{"compound": "tetragonal CsLiZnSe₂", "space_group": "I4̄m2", "method": "PET-OMAD-S (machine-learned potential)", "isotropic shear modulus μ (Hill approximation) [GPa]": 20.02, "E_Hill [GPa]": 48.82, "elastic stiffness coefficient c11 [GPa]": 63.59, "elastic stiffness coefficient c12 [GPa]": 11.48, "elastic stiffness coefficient c13 [GPa]": 15.60, "elastic stiffness coefficient c33 [GPa]": 49.46}
{"compound": "Ta3InC", "space_group": "Cmcm", "method": "PET-OMAD-S (machine-learned potential)", "isotropic shear modulus μ (Hill approximation) [GPa]": 77.71, "E_Hill [GPa]": 204.2, "ν_H": 0.314, "isotropic aggregate V_P [km s⁻¹]": 4.504, "speed of sound (shear waves, polycrystal) [km s⁻¹]": 2.345, "Debye temperature (elastic) [K]": 311.7}
{"compound": "orthorhombic SrCa₂MgO₄", "space_group": "Cmmm", "method": "rigid-ion Morse (force field)", "isotropic shear modulus μ (Hill approximation) [GPa]": 58.85, "E_Hill [GPa]": 150.5, "highest Gamma-point phonon wavenumber of the calculated cell [cm-1]": 576.9, "ν_H": 0.279, "isotropic aggregate V_P [km s⁻¹]": 6.933, "speed of sound (shear waves, polycrystal) [km s⁻¹]": 3.840}
{"compound": "hexagonal LaGaAl", "space_group": "P6̄m2", "method": "PET-OMat-S (machine-learned potential)", "isotropic shear modulus μ (Hill approximation) [GPa]": 48.30, "E_Hill [GPa]": 115.5, "elastic stiffness coefficient c11 [GPa]": 141.0, "elastic stiffness coefficient c12 [GPa]": 36.43, "elastic stiffness coefficient c13 [GPa]": 35.98, "elastic stiffness coefficient c33 [GPa]": 85.02}
{"compound": "tetragonal LaYP₂", "space_group": "P4/mmm", "method": "PET-OMAD-S (machine-learned potential)", "isotropic shear modulus μ (Hill approximation) [GPa]": 36.57, "E_Hill [GPa]": 94.01, "highest Gamma-point phonon wavenumber of the calculated cell [cm-1]": 244.2, "mixing energy relative to LaP and YP in the Fm3̄m structure [meV atom⁻¹]": 48.55, "ν_H": 0.285, "isotropic aggregate V_P [km s⁻¹]": 4.987}
{"compound": "tetragonal MnRh₂Al₃", "space_group": "P4/mmm", "method": "MACE-MPA-0 (machine-learned potential)", "isotropic shear modulus μ (Hill approximation) [GPa]": 89.45, "E_Hill [GPa]": 220.4, "elastic stiffness coefficient c11 [GPa]": 247.9, "elastic stiffness coefficient c12 [GPa]": 99.64, "elastic stiffness coefficient c13 [GPa]": 97.03, "elastic stiffness coefficient c33 [GPa]": 172.2}
{"compound": "Rb2PdH6", "space_group": "Fm-3m", "method": "LDA", "isotropic shear modulus μ (Hill approximation) [GPa]": 7.80, "E_Hill [GPa]": 20.48, "elastic stiffness coefficient c11 [GPa]": 28.02, "elastic stiffness coefficient c12 [GPa]": 13.37, "elastic stiffness coefficient c44 [GPa]": 8.13}
{"compound": "orthorhombic CuPSe", "space_group": "Pnma", "method": "PET-MAD-S 1.6 (machine-learned potential)", "isotropic shear modulus μ (Hill approximation) [GPa]": 31.70, "E_Hill [GPa]": 82.99, "ν_H": 0.309, "isotropic aggregate V_P [km s⁻¹]": 4.809, "speed of sound (shear waves, polycrystal) [km s⁻¹]": 2.528, "Debye temperature (elastic) [K]": 313.4}
{"compound": "orthorhombic perovskite YGaO₃", "method": "MACE-MPA-0+D3(BJ) (machine-learned potential)", "isotropic shear modulus μ (Hill approximation) [GPa]": 86.34, "E_Hill [GPa]": 224.7, "ν_H": 0.301, "isotropic aggregate V_P [km s⁻¹]": 7.028, "speed of sound (shear waves, polycrystal) [km s⁻¹]": 3.749, "Debye temperature (elastic) [K]": 557.8}
{"compound": "hexagonal Ti₅Ta", "space_group": "P6̄2m", "method": "HSE06", "remark": "doubtful: the cell is unstable against strain in DFT", "isotropic shear modulus μ (Hill approximation) [GPa]": 40.47, "E_Hill [GPa]": 110.6, "elastic stiffness coefficient c11 [GPa]": 186.9, "elastic stiffness coefficient c12 [GPa]": 142.9, "elastic stiffness coefficient c13 [GPa]": 79.03, "elastic stiffness coefficient c33 [GPa]": 266.2}
{"compound": "monoclinic InB₃N₄", "space_group": "Cm", "method": "SevenNet-l3i5 (machine-learned potential)", "isotropic shear modulus μ (Hill approximation) [GPa]": 80.19, "E_Hill [GPa]": 205.2, "ν_H": 0.279, "isotropic aggregate V_P [km s⁻¹]": 7.512, "speed of sound (shear waves, polycrystal) [km s⁻¹]": 4.158, "Debye temperature (elastic) [K]": 660.7}
{"compound": "Cu2CrS4", "space_group": "I-42m", "method": "rVV10", "isotropic shear modulus μ (Hill approximation) [GPa]": 19.51, "E_Hill [GPa]": 49.22, "elastic stiffness coefficient c11 [GPa]": 109.3, "elastic stiffness coefficient c12 [GPa]": 19.87, "elastic stiffness coefficient c13 [GPa]": 15.22}
{"compound": "monoclinic ordered GeSe₀.₅S₀.₅", "space_group": "Cm", "method": "rVV10", "remark": "doubtful: it relaxed to a cell whose proportions differ from the given one's by over 8%", "isotropic shear modulus μ (Hill approximation) [GPa]": 18.53, "E_Hill [GPa]": 46.43, "highest Gamma-point phonon wavenumber of the calculated cell [cm-1]": 293.2, "mixing energy relative to GeSe and GeS in the R3̄m structure [meV atom⁻¹]": 1.443, "ν_H": 0.253}
{"compound": "rhombohedral Ir₃Cu", "space_group": "R3̄m", "method": "MACE-MPA-0 (machine-learned potential)", "isotropic shear modulus μ (Hill approximation) [GPa]": 140.1, "E_Hill [GPa]": 366.1, "elastic stiffness coefficient c11 [GPa]": 593.9, "elastic stiffness coefficient c12 [GPa]": 229.6, "elastic stiffness coefficient c13 [GPa]": 183.8, "elastic stiffness coefficient c33 [GPa]": 483.0}
{"compound": "tetragonal ZrRh₂Cu", "space_group": "P4/mmm", "method": "PET-OMat-S (machine-learned potential)", "isotropic shear modulus μ (Hill approximation) [GPa]": 73.91, "E_Hill [GPa]": 194.6, "elastic stiffness coefficient c11 [GPa]": 240.1, "elastic stiffness coefficient c12 [GPa]": 131.2, "elastic stiffness coefficient c13 [GPa]": 151.9, "elastic stiffness coefficient c33 [GPa]": 238.6}
{"compound": "ZnTl2Se4", "space_group": "I-42m", "method": "PET-MAD-S 1.6 (machine-learned potential)", "isotropic shear modulus μ (Hill approximation) [GPa]": 16.73, "E_Hill [GPa]": 42.65, "elastic stiffness coefficient c11 [GPa]": 45.58, "elastic stiffness coefficient c12 [GPa]": 23.54, "elastic stiffness coefficient c13 [GPa]": 25.81, "elastic stiffness coefficient c33 [GPa]": 42.48}
{"compound": "monoclinic LaHTeSe", "space_group": "Pm", "method": "PET-MAD-S 1.6+D3(BJ) (machine-learned potential)", "isotropic shear modulus μ (Hill approximation) [GPa]": 17.06, "E_Hill [GPa]": 44.80, "ν_H": 0.313}
{"compound": "tetragonal HfTiMnCo", "space_group": "P4mm", "method": "PET-OMat-S (machine-learned potential)", "isotropic shear modulus μ (Hill approximation) [GPa]": 66.22, "E_Hill [GPa]": 175.3, "elastic stiffness coefficient c11 [GPa]": 282.7, "elastic stiffness coefficient c12 [GPa]": 114.5, "elastic stiffness coefficient c13 [GPa]": 100.8, "elastic stiffness coefficient c33 [GPa]": 290.5}
{"compound": "Rh3P3ICl5", "space_group": "P31m", "method": "MACE-MPA-0+D3(BJ) (machine-learned potential)", "isotropic shear modulus μ (Hill approximation) [GPa]": 9.66, "E_Hill [GPa]": 26.58, "highest Gamma-point phonon wavenumber of the calculated cell [cm-1]": 460.5, "mixing energy relative to RhPCl₂ and RhPI₂ in the P3m1 structure [meV atom⁻¹]": 22.93, "ν_H": 0.376}
{"compound": "monoclinic AgCuCdGeSe₂S₂", "space_group": "C2", "method": "PBEsol", "isotropic shear modulus μ (Hill approximation) [GPa]": 20.74, "E_Hill [GPa]": 56.36, "highest Gamma-point phonon wavenumber of the calculated cell [cm-1]": 335.5, "mixing energy relative to AgCuCdGeSe₄ and AgCuCdGeS₄ in the I4̄ structure [meV atom⁻¹]": 5.245, "ν_H": 0.358, "isotropic aggregate V_P [km s⁻¹]": 4.182}
{"compound": "corundum-type Ga₂O₃", "method": "PET-OMAD-S (machine-learned potential)", "isotropic shear modulus μ (Hill approximation) [GPa]": 92.54, "E_Hill [GPa]": 242.3, "elastic stiffness coefficient c11 [GPa]": 373.5, "elastic stiffness coefficient c12 [GPa]": 165.6, "elastic stiffness coefficient c13 [GPa]": 127.8, "elastic stiffness coefficient c33 [GPa]": 323.8, "measured": "Ga2O3 (R-3c): Young's modulus 283.4 GPa (film, (0001) face, nanoindentation); Ga2O3 (β, C2/m): shear modulus 88 GPa (298 K, Voigt average of measured single-crystal stiffnesses)"}
{"compound": "InGa3As3Sb", "space_group": "P3m1", "method": "HSE06", "isotropic shear modulus μ (Hill approximation) [GPa]": 36.48, "E_Hill [GPa]": 91.16, "elastic stiffness coefficient c11 [GPa]": 112.4, "elastic stiffness coefficient c12 [GPa]": 40.16, "elastic stiffness coefficient c13 [GPa]": 26.48, "elastic stiffness coefficient c33 [GPa]": 134.5}
{"compound": "tetragonal Cs₂SnCl₅Br", "space_group": "I4mm", "method": "PBEsol", "isotropic shear modulus μ (Hill approximation) [GPa]": 6.07, "E_Hill [GPa]": 15.34, "elastic stiffness coefficient c11 [GPa]": 19.74, "elastic stiffness coefficient c12 [GPa]": 5.23, "elastic stiffness coefficient c13 [GPa]": 7.80}
{"compound": "tetragonal HfAu₂Zn", "space_group": "P4/mmm", "method": "MACE-MPA-0 (machine-learned potential)", "isotropic shear modulus μ (Hill approximation) [GPa]": 35.53, "E_Hill [GPa]": 96.77, "elastic stiffness coefficient c11 [GPa]": 138.3, "elastic stiffness coefficient c12 [GPa]": 109.7, "elastic stiffness coefficient c13 [GPa]": 102.6, "elastic stiffness coefficient c33 [GPa]": 143.2}
{"compound": "monoclinic Rb₃At₂IBr₃Cl₃", "space_group": "Cm", "method": "PET-MAD-S 1.6+D3(BJ) (machine-learned potential)", "isotropic shear modulus μ (Hill approximation) [GPa]": 4.49, "E_Hill [GPa]": 12.13, "ν_H": 0.350, "isotropic aggregate V_P [km s⁻¹]": 2.087, "speed of sound (shear waves, polycrystal) [km s⁻¹]": 1.001, "Debye temperature (elastic) [K]": 102.0}
{"compound": "cubic Sr₂ScRuO₆", "space_group": "Fm3̄m", "method": "HSEsol", "remark": "not the ground state", "isotropic shear modulus μ (Hill approximation) [GPa]": 104.6, "E_Hill [GPa]": 263.2, "elastic stiffness coefficient c11 [GPa]": 362.2, "elastic stiffness coefficient c12 [GPa]": 91.40, "elastic stiffness coefficient c44 [GPa]": 87.91, "maximum local spin moment [Bohr magnetons]": 1.795, "measured": "Sr2ScRuO6 (P21/c): ordered moment 1.97 μB (for Ru, 3 K, neutron powder diffraction)"}
{"compound": "monoclinic ordered Cd₀.₄Zn₀.₆Se₀.₆Te₀.₂S₀.₂", "space_group": "Cm", "method": "PET-OMat-S (machine-learned potential)", "isotropic shear modulus μ (Hill approximation) [GPa]": 20.89, "E_Hill [GPa]": 54.79, "ν_H": 0.312, "isotropic aggregate V_P [km s⁻¹]": 3.844, "speed of sound (shear waves, polycrystal) [km s⁻¹]": 2.010, "Debye temperature (elastic) [K]": 225.2}
{"compound": "tetragonal MoRh₆Ga", "space_group": "P4/mmm", "method": "SevenNet-l3i5 (machine-learned potential)", "isotropic shear modulus μ (Hill approximation) [GPa]": 83.96, "E_Hill [GPa]": 226.4, "elastic stiffness coefficient c11 [GPa]": 376.3, "elastic stiffness coefficient c12 [GPa]": 152.9, "elastic stiffness coefficient c13 [GPa]": 212.1, "elastic stiffness coefficient c33 [GPa]": 328.8}
{"compound": "orthorhombic CrRe₃Fe₂Al₂", "space_group": "Fmmm", "method": "PBEsol", "isotropic shear modulus μ (Hill approximation) [GPa]": 117.4, "E_Hill [GPa]": 308.2, "highest Gamma-point phonon wavenumber of the calculated cell [cm-1]": 422.7, "ν_H": 0.312, "isotropic aggregate V_P [km s⁻¹]": 5.849, "speed of sound (shear waves, polycrystal) [km s⁻¹]": 3.056}
{"compound": "tetragonal CaCu₂GaAl", "space_group": "I4̄m2", "method": "PET-OMAD-S (machine-learned potential)", "isotropic shear modulus μ (Hill approximation) [GPa]": 31.06, "E_Hill [GPa]": 81.68, "elastic stiffness coefficient c11 [GPa]": 111.9, "elastic stiffness coefficient c12 [GPa]": 40.66, "elastic stiffness coefficient c13 [GPa]": 62.18, "elastic stiffness coefficient c33 [GPa]": 112.1}
{"compound": "hexagonal HfZrCSb", "space_group": "P6₃mc", "method": "PET-OMat-S (machine-learned potential)", "isotropic shear modulus μ (Hill approximation) [GPa]": 66.06, "E_Hill [GPa]": 170.8, "elastic stiffness coefficient c11 [GPa]": 207.6, "elastic stiffness coefficient c12 [GPa]": 104.9, "elastic stiffness coefficient c13 [GPa]": 98.29, "elastic stiffness coefficient c33 [GPa]": 217.5}
{"compound": "Cu2In2Sb", "space_group": "P-3m1", "method": "MACE-MPA-0 (machine-learned potential)", "isotropic shear modulus μ (Hill approximation) [GPa]": 9.62, "E_Hill [GPa]": 27.24, "elastic stiffness coefficient c11 [GPa]": 66.60, "elastic stiffness coefficient c12 [GPa]": 49.07, "elastic stiffness coefficient c13 [GPa]": 47.00, "elastic stiffness coefficient c33 [GPa]": 66.12}